DFT results

compound & symmetry & theory & volume [Å^3/atom] & expt. \\
\hline
orthorhombic SiBS$_{3}$ & Cmc2$_{1}$ & HSE06+D3 & 15.4 & - \\
hexagonal Ba(N$_{3}$)F & P6$_{3}$/mmc & HSE06 & 19.8 & - \\
monoclinic CdZn$_{2}$Te$_{3}$ & Cc & r2SCAN & 30.6 & - \\
baddeleyite-type TiO$_{2}$ & - & HSE06+D3 & 9.3 & volume = 8.68 Å³/atom (diffraction) \\